Computed values

1. Al2Te3 (space group P6_1, No. 169): r²SCAN computed Eg (direct) 1.88 eV [experiment: Al2Te3 (hexagonal, P63mc): band gap = 2.3 eV]
2. Hf2ZrO6 (space group Pca21): HSE06 computed Eg (direct) 5.92 eV
3. FeBiBr4 (space group P4/nnc, No. 126): HSE06 computed Eg (direct) 3.00 eV, computed E_gap with SO coupling 2.75 eV
4. HfLi2Te3 (space group C2/m, No. 12): HSE06 computed Eg (direct) 1.25 eV
5. BAs (space group R-3m): HSE06 computed Eg (direct) 2.89 eV, computed E_gap with SO coupling 0.87 eV [experiment: BAs (F-43m): smallest direct gap = 4.12 eV (298 K, ellipsometry), band gap = 1.8 eV (approximate value)]
6. BeGe2B2O8 (space group I41/acd): HSE06 computed Eg (direct) 6.46 eV
7. MgK4Br6 (space group R-3c, No. 167): HSE06 computed Eg (direct) 5.44 eV
8. ErPrS3 (space group P2_1/m, No. 11): r²SCAN (remark: 4f levels left out) computed Eg (direct) 0.95 eV
9. LaTeF (space group P6_3/mmc, No. 194): HSE06 computed Eg (direct) 1.62 eV, computed E_gap with SO coupling 1.32 eV
10. CuAg2SbS4 (space group I-42m, No. 121): HSE06 computed Eg (direct) 0.69 eV
11. chalcopyrite InCuS2 (space group I-42d, No. 122): HSE06 computed Eg (direct) 1.22 eV [experiment: band gap = 1.43 eV (chalcopyrite)]
12. PbGaF5 (space group P212121): r²SCAN computed Eg (direct) 5.77 eV
13. BeF2 (space group R-3m, No. 166): HSE06 computed Eg (direct) 10.25 eV
14. orthorhombic SiP (space group Cmc2_1, No. 36): HSE06 computed Eg (direct) 1.97 eV [experiment: band gap = 1.71 eV]
15. Ni5Sb4O15 (space group P-3, No. 147): HSE06 computed Eg (direct) 1.45 eV, density 6.69 g/cc, formation energy with respect to competing phases 57 meV atom⁻¹
16. Zn4P2BrCl (space group I-42m, No. 121): r²SCAN computed Eg (direct) 2.34 eV
17. ZnLi2GeSe4 (space group I-4, No. 82): HSE06 computed Eg (direct) 2.95 eV, computed E_gap with SO coupling 2.76 eV [experiment: ZnLi2GeSe4 (Pc): band gap = 2.5 eV (powder, diffuse reflectance); ZnLi2GeSe4 (monoclinic, Pc): band gap = 1.86 eV]
18. ThBPO3N2 (space group P2_1/c, No. 14): HSE06 computed Eg (direct) 5.24 eV
19. TaHfSrKN4 (space group P4/nmm, No. 129): HSE06 computed Eg (direct) 1.73 eV
20. Ag2Sr5Li3Te5F5 (space group P2/c, No. 13): HSE06 computed Eg (direct) 3.01 eV, computed E_gap with SO coupling 2.78 eV, density 5.21 g/cc, formation energy with respect to competing phases 24 meV atom⁻¹
21. Cs16K2Ti4O17 (space group P-1): HSE06 computed Eg (direct) 2.25 eV
22. α-V2Zn3O8: r²SCAN computed Eg (direct) 3.12 eV [experiment: band gap = 2.96 eV (powder, UV-vis absorption edge with integrating sphere)]
23. Mg2RbCs2Cl7 (space group I4/mmm, No. 139): HSE06 computed Eg (direct) 6.39 eV
24. Li2BiAsS4 (space group P21): HSE06 computed Eg (direct) 2.41 eV
25. RbCs6SiAs7S15 (space group P1, No. 1): HSE06 computed Eg (direct) 2.74 eV
26. Ce2BaO4 (space group Pnma, No. 62): HSE06 computed Eg (direct) 2.00 eV
27. In10MgSe10S6 (space group P2/m, No. 10): HSE06 computed Eg (direct) 0.70 eV
28. IrMgLa2O6 (space group P2_1/c, No. 14): HSE06 computed Eg (direct) 1.58 eV
29. Al11Sc8La12BO48 (space group I-4, No. 82): HSE06 computed Eg (direct) 4.99 eV, computed E_gap with SO coupling 4.98 eV, density 5.08 g/cc, formation energy with respect to competing phases 30 meV atom⁻¹
30. SnSi2P3 (space group P4/m, No. 83): HSE06 computed Eg (direct) 1.75 eV
31. NiBa2H4 (space group Pnma, No. 62): r2SCAN+rVV10 computed Eg (direct) 1.39 eV
32. TaNaTeO6 (space group P312, No. 149): HSE06 computed Eg (direct) 4.42 eV, computed E_gap with SO coupling 4.13 eV, density 5.70 g/cc, formation energy with respect to competing phases 20 meV atom⁻¹